C4H5N3S (P21/c): theory against experiment

Volume: calculated: r²SCAN+rVV10 10.63 Å³/atom | experiment: 11.17 Å³/atom (150 K, diffraction)